DFT results

Formula & Symmetry & Case & Theory & Remark & Result & observed \\
\hline
GaAlAsSb & P3m1 & +2% biaxial strain in the (0001) plane, other dimensions held & SCAN & - & hole eff. mass (directional harmonic avg.) 0.137 m_0 & - \\
CsCl-type MgPd & - & - & SCAN & - & incompressibility 114 GPa & - \\
AgAlSSe & R3m & +3% biaxial strain in the (0001) plane, other dimensions held & revPBE+D3(BJ) & without LO-TO splitting & top zone-centre optical mode 522 cm^-1 & - \\
Si6GeC5 & P31m & +3% uniaxial strain along [11-20] & r²SCAN & - & mean transverse normal strain -0.388 % & - \\
Pb2HgSe3 & P-3m1, no. 164 & - & PBE0@PBE & - & computed smallest valence-to-conduction band gap at the same k-point 1.412 eV & - \\
CoNi & P6_3/mmc, no. 194 & - & r²SCAN & - & DOS near E_F (about ±0.2 eV) 0.985 states/eV per atom; mean Fermi velocity ⟨v_F⟩ 3.467 10⁵ m/s; spin polarization near the Fermi level -72.68 %; highest spin moment of any atom 1.880 μB & CoNi (alloy, Fm-3m): ordered moment = 1.8 μB (for Co, neutron diffuse scattering) \\
D022 TaAl3 & I4/mmm & - & r²SCAN & - & frequency of the lowest Γ-point optical mode (negative values denote imaginary frequencies) 164.6 cm^-1 & - \\
cubic perovskite BaZrO3 & - & started as P4mm & GGA-PBEsol & - & ΔE (vs. Pm-3m phase) 0.00 meV/atom & - \\
NiSe & P4_2/mmc, no. 131 & +1.5% uniaxial strain along [001] & PET-OMat-S (machine-learned potential) & - & frequency of the lowest Γ-point optical mode (negative values denote imaginary frequencies) 125.6 cm^-1 & - \\
Ba2SrWO6 & R-3, no. 148 & - & GGA-PBEsol & - & static dielectric constant ε_0 31.5 & - \\
AgBiVO4 & P4_322, no. 95 & - & r²SCAN & - & highest spin moment of any atom 0.960 μB & - \\
Na2PtH6 & Fm-3m, no. 225 & - & GGA-PBEsol & - & density 4.319 g/cc; average nearest-neighbour interatomic distance 1.849 Å; lattice parameter along the a axis 7.243 Å; average Na-site bond length (12 nearest neighbors) 2.566 Å & a = 7.34 Å \\
LaTiO2S & P4/mmm & - & RPBE & doubtful: it includes the strain energy of another functional's geometry & ΔE_f -2.38 eV atom⁻¹ & - \\
ordered MnGa0.75Al0.25 & Pmmm, no. 47 & on the lattice of Ti4Ga3Al & WC & - & magnetic moment 1.37 μ_B/atom & - \\
SiO2 & P6222 & at 2.5 GPa & HSE & - & computed smallest valence-to-conduction band gap at the same k-point 7.508 eV & SiO2 (P42/mnm) at ambient pressure: optical gap = 8.75 eV (single crystal, 290 K, optical absorption threshold) \\
WTe2 & - & sheet & GGA-PBE & doubtful: differences from other cells or methods may come from unequal k-meshes, smearings or other settings & mean 2D Young's modulus 82.97 N/m & - \\
Li2MnV3O8 & R3m & - & PBE+U & - & magnetic moment 0.57 μ_B/atom & - \\
ZrSiC2 & P3m1, no. 156 & - & GGA-PBEsol & - & density 4.519 g/cc; average nearest-neighbour interatomic distance 1.984 Å; lattice parameter along the a axis 3.309 Å; cell parameter along the c axis 22.22 Å; average Zr-site bond length (4 nearest neighbors) 2.134 Å & - \\
BiSb3Si4O14 & R-3m, no. 166 & - & PW91 & - & electron effective mass m* 0.39 m_0 & - \\
Co2TiWO8 & Amm2, no. 38 & on the lattice of Co2ZrWO8 & r²SCAN+rVV10 & - & highest spin moment of any atom 2.810 μB & - \\
Au2PdSn & P-6m2, no. 187 & - & LDA & - & volume 19.8 A^3/atom & - \\
Pt2BeGa & Fm-3m, no. 225 & - & GGA-PBEsol & - & lattice parameter along the a axis 5.943 Å; density 14.84 g/cc; average nearest-neighbour interatomic distance 2.573 Å & - \\
CrTaS4 & - & sheet & GGA-PBEsol & not the ground state & workfunction 5.57 eV & - \\
AuNi4In3 & P-6m2, no. 187 & - & PET-OMat-S (machine-learned potential) & - & ΔE_f 0.29 eV atom⁻¹ & - \\
InAl2F9 & P4/mmm, no. 123 & at 1.5 GPa & mBJ & - & hole eff. mass (directional harmonic avg.) 3.817 m_0 & - \\
WTiS3Se & - & sheet & HSE03 & - & computed VBM–CBM gap 0.00 eV & - \\
Se & Pm-3m, no. 221 & +3.6% biaxial strain in the (001) plane & PBE+SOC & - & volume 24.9 A^3/atom & unstrained Se (P21/c): volume = 28.47 Å³/atom (173 K, diffraction) \\
PdPt3SiGe3 & Pm, no. 6 & - & GGA-PBE & - & DOS near E_F (about ±0.2 eV) 0.293 states/eV per atom & - \\
CdZnO2 & P4/mmm & at 1 GPa & rSCAN & - & DOS near E_F (about ±0.2 eV) 0.067 states/eV per atom & - \\
ordered PbSe0.8Te0.2 & C2/m, no. 12 & at 0.5 GPa & HSE & - & computed VBM–CBM gap 0.89 eV & - \\
MgZn2O3 & Cmc2_1, no. 36 & -1% uniaxial strain along [010] & GGA-PBEsol & - & volume 11.8 A^3/atom & - \\
CoCuAl3 & I4mm, no. 107 & +1% biaxial strain in the (001) plane & GGA-PBEsol & - & DOS near E_F (about ±0.2 eV) 0.373 states/eV per atom; ΔE vs. the undeformed cell 1.268 meV/atom; avg. in-plane stress (+ = tension) 1.535 GPa & - \\